formula & space group & system & method & remark & result & expt. \\
\hline
hexagonal InZr$_4$B$_2$Se & P-6m2 & using the Zr$_4$InC$_2$Se cell parameters & WC & - & average DOS within approximately ±0.2 eV of the Fermi level 0.515 states/eV per atom & - \\
rhombohedral Mo$_2$TaTi$_2$ & R-3m & - & DFT (PBEsol) & - & average DOS within approximately ±0.2 eV of the Fermi level 1.153 states/eV per atom; Voigt–Reuss–Hill shear modulus 65.36 GPa; VRH Young's modulus 175.9 GPa; elastic stiffness c11 273.1 GPa; elastic stiffness c12 157.4 GPa; elastic stiffness c13 136.5 GPa & - \\
monoclinic PtPd$_2$K$_2$Te$_4$ & C2/m & - & r²SCAN+rVV10+SOC & doubtful: the cell and its end members may not have kept one structure & E$_{mix}$ (ref. K$_2$Pt$_3$Te$_4$ and K$_2$Pd$_3$Te$_4$, both Fmmm) -0.077 meV/atom & - \\
orthorhombic thionyl fluoride & Pca2$_1$ & - & DFT-LDA & doubtful: it relaxed to a cell whose proportions differ from the given one's by over 8% & mean atomic volume 12.4 Å³ per atom & - \\
GaAsO4 & Cmmm & on the lattice of AlAsO4 & ωB97X & - & calculated energy band gap 8.81 eV & - \\
NaCl-type tin selenide & - & - & MS-PBEl & - & calculated energy band gap 0.00 eV & SnSe (Pnma): band gap 0.88 eV (polycrystal, 95% dense, UV-Vis-NIR reflectance) \\
rhombohedral indium monotelluride & R-3m & under biaxial strain of -0.8% in the (0001) plane & rev-vdW-DF2 & - & mean atomic volume 36.0 Å³ per atom & unstrained InTe (Fm-3m): volume 29.22 Å³/atom (diffraction) \\
SrRhFeB2 & I-4m2 & - & HSE06 hybrid DFT & - & calculated energy band gap 0.00 eV & - \\
Ge3Si6C & Cm & +1.5% uniaxial strain along [001] & r2SCAN meta-GGA & - & length of lattice vector a 12.49 Å; lattice parameter b 3.748 Å; cell length c 9.360 Å; ρ$_{calc}$ 3.484 g/cm3; ⟨d$_{NN}$⟩ 2.226 Å; minimum first-shell distance around C 2.023 Å & - \\
rhombohedral AlGaAsSb & R3m & shear strain of +3% between the [11-20] and [0001] directions & r2SCAN meta-GGA & without LO-TO splitting & maximum zone-center phonon frequency (no LO-TO splitting) 365 cm-1 & - \\
CeAgGe & P63mc & - & HSE06 hybrid DFT & - & mean atomic volume 23.4 Å³ per atom & volume 22.98 Å³/atom (diffraction) \\
cubic RbCs$_2$AsF$_6$ & Fm-3m & - & r2SCAN meta-GGA & without LO-TO splitting & maximum zone-center phonon frequency (no LO-TO splitting) 480 cm-1 & - \\
trigonal Zn$_8$Se$_3$Te$_5$ & P3m1 & - & r2SCAN meta-GGA & without LO-TO splitting & maximum zone-center phonon frequency (no LO-TO splitting) 231 cm-1 & - \\
monoclinic Zn$_5$Se$_3$Te$_2$ & C2/m & - & r2SCAN meta-GGA & - & enthalpy of formation -0.40 eV atom⁻¹ & - \\
HfIr2Ga & I4/mmm & - & r2SCAN meta-GGA & - & enthalpy of formation -0.88 eV atom⁻¹ & - \\
tetragonal GaPtCoTi & I-4m2 & - & HSE06 hybrid DFT & - & enthalpy of formation -0.68 eV atom⁻¹ & - \\